Simulation summary

At the DFT-PBEsol level, Ge$_3$N$_4$ [I-43d] (remark: doubtful: it includes the strain energy of another functional's geometry) shows a formation energy of -0.10 eV per atom. In experiments on Ge3N4 (phase not stated), the formation enthalpy is -15.7 kcal/mol (298 K). According to DFT-r2SCAN, ordered In$_{0.4}$Ga$_{0.6}$As$_{0.8}$Sb$_{0.2}$ [Cm] has a formation energy of -0.37 eV per atom. According to RPBE, ScInTa$_2$O$_8$ [P2] (remark: doubtful: it includes the strain energy of another functional's geometry) has a formation energy of -2.65 eV per atom. According to r2SCAN+rVV10, LuN [Fm-3m] (remark: doubtful: it includes the strain energy of another functional's geometry) has a formation energy of -2.30 eV per atom. As measured, LuN (Fm-3m) has a formation enthalpy of -72.2 kcal/mol (NaCl type). According to PET-OMAD-S+D3(BJ) (machine-learned potential), ordered Ga$_{0.5}$Al$_{0.5}$N [Pmn2$_1$] has a formation energy of -1.12 eV per atom. At the DFT-r2SCAN level, beta-Si$_3$N$_4$ (remark: doubtful: it includes the strain energy of another functional's geometry) shows a formation energy of -1.33 eV per atom. As measured, it has a formation enthalpy of -828 kJ/mol (powder, 298.15 K, fluorine combustion calorimetry). According to PET-MAD-S 1.6 (machine-learned potential), CsKNaScF$_6$ [Pmmm] has a formation energy of -3.56 eV per atom. At the PBE+D3(BJ) level, Hf3S4Se2 [C2/m] shows a formation energy of -1.57 eV per atom. According to DFT-r2SCAN, Fe$_2$Ni [C2/m] (remark: doubtful: it includes the strain energy of another functional's geometry) has a formation energy of 0.00 eV per atom. According to DFT-PBE, Ti$_2$RuAl [P4/mmm] (remark: doubtful: it includes the strain energy of another functional's geometry) has a formation energy of -0.49 eV per atom. At the DFT-PBE level, ScTaPb$_4$ [F222] shows a formation energy of 0.20 eV per atom. According to PBE+D3(BJ), a sheet of ordered In$_{0.5}$Ga$_{0.5}$Se$_{0.5}$Te$_{0.5}$ [P3m1] (layer number N = 1) has a formation energy of -0.32 eV per atom. According to PET-OMat-S (machine-learned potential), beta-NaFeO2-type MgSiN$_2$ has a formation energy of -1.23 eV per atom. At the DFT (LDA) level, Sr2HfZrO6 [P4/mcc] (remark: doubtful: it includes the strain energy of another functional's geometry) shows a formation energy of -3.70 eV per atom. According to WC, Zr$_2$CN [R-3m] (remark: doubtful: it includes the strain energy of another functional's geometry) has a formation energy of -1.49 eV per atom. At the PET-OMAD-S (machine-learned potential) level, WMo$_2$Si$_6$ [C222] shows a formation energy of -0.52 eV per atom.